DFT results

* TiTaRe2 (Pmmm): HSE06 theoretical electronic band gap 0.00 eV
* AlB2-type ZrB2 (P6/mmm), -2.4% uniaxial strain along [1-100], other dimensions held: AM05 theoretical electronic band gap 0.00 eV
* Mg4ZnSe5 (R-3m): HSE06 theoretical electronic band gap 1.83 eV
* lithium zinc orthophosphate (LiZnPO4) (I-4), -1% uniaxial strain parallel to [100]: r2SCAN+D3(BJ)-ATM theoretical electronic band gap 4.92 eV
* silver gallium diselenide (AgGaSe2) (C2): HSE06 theoretical electronic band gap 0.93 eV; vs lab value: AgGaSe2 (I-42d): band gap = 1.7 eV (optical absorption edge)
* Rb3LaBr6 (C2/m): r²SCAN theoretical electronic band gap 4.57 eV
* Pt2Se2ClF3 (P1): HSE06 theoretical electronic band gap 2.54 eV
* TiV3C2N2 (I4/mmm), in the unit cell of TiNb3C2N2: HSE06 theoretical electronic band gap 0.00 eV
* ZrPt2Se3Te3 (P3m1): HSE06+D3(BJ) theoretical electronic band gap 0.00 eV
* Pt5Pd (Cmmm), sheared by +4.5% between the [001] and [100] axes: MS0 theoretical electronic band gap 0.00 eV
* Au2SnGeAs2 (P1): AM05 theoretical electronic band gap 0.00 eV
* BaNiPF (P4/nmm), biaxially strained by +1.6% in the (001) plane, cell otherwise fixed: HSE06 theoretical electronic band gap 0.00 eV
* Hg3Zn5S5Se3 (P3m1), ε_biax = -2.4% in the (0001) plane: r²SCAN (remark: doubtful: the gap is so narrow that the bands may be crossed or inverted) theoretical electronic band gap 0.02 eV
* In3AlP2As2 (R3m), on the lattice of Ga3AlP2As2: LDA theoretical electronic band gap 0.86 eV
* MoVS4 (P-6m2): HSE06 (remark: doubtful) theoretical electronic band gap 0.23 eV
* Cu2CdGeTe2Se2 (Fmm2): HSE06 theoretical electronic band gap 0.64 eV
* LaPtPdAu (Pmmm): vdW-DF3-opt1 theoretical electronic band gap 0.00 eV
* Ga4C2SSe (I-4): HSE12s theoretical electronic band gap 2.22 eV
* Sn2Ge3SeTe4 (R3m), ε_biax = -1.6% in the (11-20) plane: r2SCAN+rVV10 theoretical electronic band gap 0.24 eV
* AgAlC4P2N2 (Cmm2): PBEsol theoretical electronic band gap 3.20 eV
* Ca3SeO6 (R-3): r2SCAN+rVV10 theoretical electronic band gap 3.79 eV
* silver metaantimonate (AgSbO3) (C2/m): HSE06 theoretical electronic band gap 1.69 eV; vs lab value: AgSbO3 (phase not stated): band gap = 2.58 eV
* HgBe3S2Te2 (R3m): PBEsol theoretical electronic band gap 0.00 eV
* scandium sesquisulfide (Sc2S3) (C2/m), -0.75% uniaxial strain parallel to [010]: TASK theoretical electronic band gap 1.91 eV; vs lab value: unstrained Sc2S3 (Fddd): band gap = 2.8 eV
* AuAlSnS4 (I-4): HSE06 theoretical electronic band gap 2.13 eV
* cubic Laves phase LaNi2: HSEsol theoretical electronic band gap 0.00 eV; vs lab value: LaNi2 (phase not stated): band gap = 0 eV (a metal, no gap)
* SrZrSeO6 (P312): HSE06 theoretical electronic band gap 3.82 eV
* ZrIr2Cu (P4/mmm): BEEF-vdW theoretical electronic band gap 0.00 eV
* InGa2 (Fd-3m), in the unit cell of MgGa2: MN12-SX theoretical electronic band gap 0.00 eV
* RhAu (I4_1/amd): HSE06 theoretical electronic band gap 0.00 eV
* CsAcSe2 (P6_3/mmc): DD-r2SCANH theoretical electronic band gap 4.09 eV
* TeO2 (C2), +3% biaxial strain in the (100) plane: HSE06 theoretical electronic band gap 4.29 eV; vs lab value: unstrained TeO2 (α, P41212): optical gap = 3.75 eV